DFT results

Crystal, Space group, Functional, Remark, Atomic volume [Å³/atom], lab value
NaInSe2, P-3m1, DFT (LDA), -, 22.9, NaInSe2 (R-3m): volume 23.79 Å³/atom (diffraction)
HfSnS4, C2/m, rVV10, doubtful: it relaxed to a cell whose proportions differ from the given one's by over 8%, 23.7, -
YSeF, P-6m2, LAK, -, 18.8, YSeF (Pnma): volume 21.28 Å³/atom (diffraction)
ordered Ti0.5Zr0.5C, R-3m, LAK, -, 11.9, -